## orthorhombic Ta<sub>5</sub>W<sub>3</sub> in Cmm2
EAM (force field) results
volume per atom: 17.1 Å3/atom

## orthorhombic ordered Ge<sub>0.875</sub>Sn<sub>0.125</sub> in Pmn2<sub>1</sub>
r2SCAN results
volume per atom: 24.3 Å3/atom

## orthorhombic NiCoGe<sub>2</sub> in Pmn2<sub>1</sub>
PET-OMat-S (machine-learned potential) results
volume per atom: 13.4 Å3/atom

## monoclinic NbTaLi<sub>2</sub>O<sub>6</sub> in C2, under biaxial strain of -1% in the (100) plane
SevenNet-0 (machine-learned potential) results
volume per atom: 12.2 Å3/atom

## cubic Cu<sub>2</sub>Co in Fm-3m
EAM (force field) results
volume per atom: 14.2 Å3/atom

## InAlGa2O6 in Cm
PBEsol results
volume per atom: 10.7 Å3/atom

## monoclinic Cd<sub>3</sub>SSe<sub>2</sub> in Cm, -0.5% axial strain in the [001] direction
r2SCAN results
volume per atom: 27.7 Å3/atom

## diamond-structure Pb in Fd-3m
MACE-MPA-0 (machine-learned potential) results
volume per atom: 42.5 Å3/atom
measured: Pb (Fm-3m): volume 30.33 Å³/atom (diffraction)